Computed values

stannite Cu₂ZnSiTe₄ [#121] by r²SCAN => electronic permittivity by r2SCAN 11.20
seligmannite PbCuAsS₃ by r²SCAN => electronic permittivity by r2SCAN 8.38
wurtzite cadmium monoxide by r²SCAN => electronic permittivity by r2SCAN 7.87; vs expt.: CdO (Fm-3m): electronic permittivity = 5.4
Ag2ZnIn2S5 [Cm] by r²SCAN => electronic permittivity by r2SCAN 6.49
Mg3CdTe4 [P-43m] by r²SCAN => electronic permittivity by r2SCAN 5.49
AsPO₅ [#19] by r²SCAN => electronic permittivity by r2SCAN 3.08
PaCl4F [I4/m] by r²SCAN => electronic permittivity by r2SCAN 3.04
GaAlN₂ [#33] by r²SCAN => electronic permittivity by r2SCAN 4.75; vs expt.: Al0.5Ga0.5N (alloy, P63mc): electronic permittivity = 4.4 (film, in the basal plane, infrared ellipsometry)
lanthanum orthoarsenate (LaAsO₄) [#141] by r²SCAN => electronic permittivity by r2SCAN 3.39
K₆CdTe₄ [#186] by r²SCAN => electronic permittivity by r2SCAN 3.95
Sr₂Si₅N₈ [#31] by r²SCAN => electronic permittivity by r2SCAN 4.27
CuScS₂ [#156] by r²SCAN => electronic permittivity by r2SCAN 9.35